Benchmark for YbIrIn5 (P4/mmm)

Lattice constant a
- calculated, r2SCAN: 4.644 Å
- lab: 4.62 Å (diffraction)

Lattice constant c
- calculated, r2SCAN: 7.414 Å
- lab: 7.402 Å (diffraction)

Volume
- calculated, r2SCAN-L: 23.25 Å³/atom
- calculated, MACE-MPA-0 (machine-learned potential): 23.83 Å³/atom
- calculated, PBEsol: 22.3 Å³/atom
- calculated, r2SCAN: 22.86 Å³/atom
- calculated, LAK: 24.13 Å³/atom
- lab: 22.57 Å³/atom (diffraction)